## InGa<sub>5</sub>NPBi<sub>4</sub> (#25)
SG4 results
formation energy: 0.07 eV per atom

## Ca2LaNbO6 (R3)
DFT-LDA results
hole mass (harmonic mean over directions): 2.545 m_e

## Zr<sub>4</sub>CuAg (#123)
r2SCAN meta-GGA results
density of states within about 0.2 eV of the Fermi level: 0.600 states/eV per atom
Drude plasma energy (mean over directions): 3.141 eV
Drude plasma energy (in the basal plane): 3.292 eV
Drude plasma energy (along c): 2.813 eV
resistivity times mean free path, ρλ (mean over directions): 20.54 10⁻¹⁶ Ω m²
resistivity times mean free path, ρλ (in the basal plane): 17.64 10⁻¹⁶ Ω m²

## Sn<sub>2</sub>Si<sub>3</sub>Ge<sub>5</sub> (#160)
GFN1-xTB (tight binding) results
volume: 24.9 Å³ per atom

## SrYAuS3 (Cmcm)
DFT (PBEsol) results
remark: doubtful
electron effective mass: 0.27 electron masses

## magnesium hexafluoroantimonate (#2)
rVV10 results
shear modulus (Hill average): 17.37 GPa
Young's modulus (Hill average): 41.74 GPa
highest zone-centre vibration of the computed cell: 653.5 cm⁻¹
Poisson's ratio (Hill average): 0.201

## CsVOBr<sub>4</sub> (#5)
mBEEF results
volume: 34.2 Å³ per atom

## TlCuS (#129)
rVV10 results
remark: without LO-TO splitting
highest zone-center phonon: 243 cm⁻¹

## RbCuS (#139), I-4m2 before relaxation
r2SCAN meta-GGA results
volume: 32.8 Å³ per atom

## BaZnOSe (#156), using the BaZnOTe cell parameters
PET-MAD-S 1.6 (machine-learned potential) results
lowest optical phonon at the zone centre (negative if imaginary): 66.01 cm⁻¹

## zinc-blende copper(II) oxide, -2.4% axial strain in the [110] direction
MACE-MPA-0 (machine-learned potential) results
volume: 11.6 Å³ per atom
measured: unstrained CuO (C2/c): volume = 10.13 Å³/atom (diffraction)

## Mg2ZnN2 (C2/m)
optB86b-vdW results
calculated smallest direct gap: 0.748 eV

## CaYPd4Ga2 (P-6m2)
MACE-MPA-0 (machine-learned potential) results
elastic constant C44: 32.13 GPa
Poisson's ratio (Hill average): 0.304
longitudinal speed of sound in a polycrystal: 3.957 km/s
transverse speed of sound in a polycrystal: 2.100 km/s
elastic Debye temperature: 259.2 K

## FrBa2F5 (I4/mmm)
HSE06 hybrid DFT results
calculated band gap: 7.35 eV

## Ta<sub>2</sub>W<sub>3</sub>C<sub>2</sub>N<sub>3</sub> (#156)
PET-OMAD-S (machine-learned potential) results
lowest optical phonon at the zone centre (negative if imaginary): 71.59 cm⁻¹

## KLi<sub>2</sub>As (#160)
DFT (PBEsol) results
bulk modulus: 21 GPa

## Ti2W (I4/mmm), -3% biaxial strain in the (001) plane
SevenNet-0 (machine-learned potential) results
remark: without LO-TO splitting
highest zone-center phonon: 252 cm⁻¹

## Ag<sub>2</sub>CuAl<sub>3</sub> (#156)
DFT (PBEsol) results
bulk modulus: 109 GPa

## Cd<sub>7</sub>S<sub>6</sub>Se (#160)
r2SCAN meta-GGA results
lowest optical phonon at the zone centre (negative if imaginary): 21.22 cm⁻¹
mean lattice thermal conductivity at 300 K: 8.029 W/(m K)
lattice thermal conductivity across the c axis at 300 K: 8.355 W/(m K)
mean lattice thermal conductivity at 300 K with a single isotope of each element: 8.297 W/(m K)

## 4H-zinc(II) sulfide, +2% strain along [11-20], no Poisson relaxation
Stillinger-Weber (force field) results
energy relative to the unstrained cell: 2.411 meV/atom
uniaxial stress, positive in tension: 1.969 GPa

## Li<sub>3</sub>BrICl (#9), +1.5% (100) biaxial strain
r2SCANh results
calculated smallest direct gap: 5.638 eV

## Zr6Ti4AgAu (I4/mmm)
SCAN+rVV10 results
formation energy: -0.13 eV per atom

## CuRh<sub>2</sub>Zn (#119)
SevenNet-0 (machine-learned potential) results
shear modulus (Hill average): 43.64 GPa
Young's modulus (Hill average): 122.2 GPa
elastic constant C11: 224.2 GPa
elastic constant C12: 187.3 GPa
elastic constant C13: 193.1 GPa
elastic constant C33: 248.3 GPa

## Mg<sub>2</sub>Cd<sub>5</sub>S<sub>7</sub> (#160)
SCAN+rVV10 results
remark: doubtful: it includes the strain energy of another functional's geometry
formation energy: -1.04 eV per atom